Simulation summary

r2SCAN meta-GGA gives LaZnAl2Sn in I4mm a mean atomic volume of 22.0 Å³ per atom. In the lab, VRh (P4/mmm) shows a volume of 13.58 Å³/atom (diffraction). BEEF-vdW gives L10 VRh a mean atomic volume of 13.8 Å³ per atom. SCAN gives Pb5Si10C in P3m1 a mean density of states in a window of roughly ±0.4 eV centred on EF of 0.230 states/eV per atom. HISS predicts that Mo2Al3 in I4/mmm ((001) in-plane biaxial strain of -1.2%) has a mean atomic volume of 14.8 Å³ per atom. r2SCAN-L predicts that CaCrO2 in P4/mmm (remark: not the ground state) has a net magnetization of 0.75 μB/atom. DFT (PBEsol) predicts that Sr2Mg2SiSn in P21/m (lattice parameters set to Sr2Mg2SiGe values) has a mean density of states in a window of roughly ±0.4 eV centred on EF of 0.235 states/eV per atom. BEEF-vdW gives MnRhCl6 in C2 (↑↑↓ spin order) a net magnetization of 0.17 μB/atom. DFT (PBEsol) gives AuZn5Ga4 in R-3m a mean atomic volume of 15.8 Å³ per atom. r2SCAN meta-GGA gives In5AlP4Sb2 in Cm (-0.5% axial strain in the [010] direction) an E_strain of 0.191 meV atom⁻¹ and a uniaxial stress (+ tensile, − compressive) of -0.433 GPa. r2SCAN meta-GGA predicts that a 2D sheet of BiOI (both in-plane lattice constants changed by +2.25%) has an EA of 5.06 eV. DFT (PBEsol) gives NaPbCoH6 in F-43m a compression modulus of 44 GPa. r2SCAN meta-GGA gives YCr2AlO6 in R3 (R3 chemical order, 62% hetero-pairs) (remark: not the ground state) a maximum atom-resolved spin moment of 2.592 Bohr magnetons and a total energy minus that of the R3 configuration in which 100% of pairs are unlike of -1.375 meV atom⁻¹. WC gives Sc4Ag2ZnAl in R-3m a mean density of states in a window of roughly ±0.2 eV centred on EF of 0.935 states/eV per atom. Experiment gives CoPt (P4/mmm) at ambient pressure a volume of 13.34 Å³/atom (diffraction). r2SCAN meta-GGA gives CoPt in Pmma (at 20 GPa) a mean atomic volume of 12.4 Å³ per atom. MACE-MPA-0 (machine-learned potential) gives Np2Pt2Tl in P4/mbm (remark: not the ground state) a c44 of 35.66 GPa, a VRH Poisson's ratio of 0.363, a vL (polycrystal) of 3.066 km/s, a transverse elastic wave velocity in the polycrystal of 1.423 km/s and a ΘD (elastic) of 168.3 K. PET-OMat-S (machine-learned potential) gives Ga5SiTe4 in I4/m a Voigt–Reuss–Hill shear modulus of 15.63 GPa, a polycrystalline Young's modulus (Hill) of 38.47 GPa, a c11 of 33.66 GPa, a c12 of 12.93 GPa, a c13 of 16.77 GPa and a c33 of 65.75 GPa. r2SCAN meta-GGA predicts that AgPtAu6 in I4/mmm has a mean atomic volume of 17.2 Å³ per atom. r2SCAN meta-GGA gives Pb3Si13 in R3m (-1.5% axial strain in the [0001] direction) a mean strain normal to the load axis of 0.297 %. r2SCAN meta-GGA gives Rb2SrCaAsP in Pm (+3% axial strain in the [100] direction) an E_strain of 2.580 meV atom⁻¹ and a uniaxial stress (+ tensile, − compressive) of 0.784 GPa. Experiment gives La3TiO4Cl5 (Pnma) a = 16.76, b = 4.099, c = 14.634 Å (single crystal, single-crystal structure determination, on the paper's own axes). HSE06 hybrid DFT predicts that La3TiO4Cl5 in Pnma ((100) in-plane biaxial strain of -1%) has a lattice constant a of 17.04 angstrom, a b lattice parameter of 4.015 angstrom, a lattice parameter c of 14.61 angstrom, a ρ of 4.690 g/cm^3, an average distance from each atom to its closest neighbor of 2.416 angstrom and a minimum distance from La to its nearest neighbors of 2.253 angstrom. r2SCAN meta-GGA predicts that Hf2ScN in R3m has a mean density of states in a window of roughly ±0.2 eV centred on EF of 0.721 states/eV per atom and an average vF of 2.600 10⁵ m/s. In experiments on unstrained BaCu2S2 (Pnma), the volume is 19.51 Å³/atom (diffraction). r2SCAN meta-GGA gives BaCu2S2 in I4/mmm (-1.5% uniaxial strain along [110]) a mean atomic volume of 19.0 Å³ per atom. N12 gives NaHSe in Ama2 an orientationally averaged electronic relative permittivity εr,∞ of 3.199, a strong-absorption onset (α = 10 μm⁻¹) of 3.929 eV, a reflectance at 589 nm of 11.45 %, a refractive index at 589 nm of 2.023, an imaginary refractive index (589 nm) of 0.001 and a refractive index at 193 nm of 1.825. PBEsol+DMFT gives ZrRuFeSn in F-43m a computed energy band gap of 0.00 eV. r2SCAN meta-GGA predicts that MgHCl in P63/mmc (under biaxial strain of +2.25% in the (11-20) plane, other dimensions fixed) has an effective mass of electrons of 0.43 m0. HSE06 hybrid DFT gives InAt in Fm-3m a mean atomic volume of 45.1 Å³ per atom. DFT (PBEsol) gives BaLaNiSbO6 in Cm (lattice parameters set to BaLaNiBiO6 values) an average distance from each atom to its closest neighbor of 2.133 angstrom and a ⟨dNN⟩ (Sb site, 6-fold coordination) of 2.028 angstrom. HSE06 hybrid DFT predicts that β-Hf has a mean density of states in a window of roughly ±0.2 eV centred on EF of 1.623 states/eV per atom and an average vF of 4.490 10⁵ m/s. HSEsol gives monoclinic InTaO4 an effective mass of electrons of 0.97 m0. r2SCAN meta-GGA gives Co2AgCu3 in P4/mmm (lattice parameters set to Pt2AgCu3 values) a computed energy band gap of 0.00 eV. vdW-DF3-opt2 gives SrNbNO2 in P4/mmm a mean atomic volume of 13.2 Å³ per atom. PBEsol+DMFT predicts that cubic perovskite SrFeO3 in Pm-3m (under biaxial strain of +2% in the (001) plane, other dimensions fixed) has a maximum long-time d-shell magnetic moment in the paramagnetic phase of 3.761 Bohr magnetons and a largest instantaneous d-shell magnetic moment of 3.921 Bohr magnetons.